Calculated properties

r2SCAN gives Li<sub>2</sub>Nd<sub>3</sub>In<sub>4</sub> (space group C2/m) a ΔH<sub>f</sub> of -0.56 eV atom⁻¹.

r2SCANh predicts that CuNbO<sub>3</sub> (space group C2/m) has a volume per atom of 13.7 Å³ per atom. Experiment gives it a volume of 13.54 Å³/atom (diffraction).

r2SCAN predicts that Ta7Fe6 (space group R-3m) has a D<sub>calc</sub> of 13.80 g/cc, a decomposition energy ΔE<sub>d</sub> (compound minus competing phases) of -6 meV atom⁻¹, an atomisation energy per atom of 6.53 eV atom⁻¹ and a DOS at E<sub>F</sub> of 0.72 per eV per atom.

r2SCAN gives Ba<sub>2</sub>InGaO<sub>5</sub> (space group Imma) a ΔH<sub>f</sub> of -2.47 eV atom⁻¹.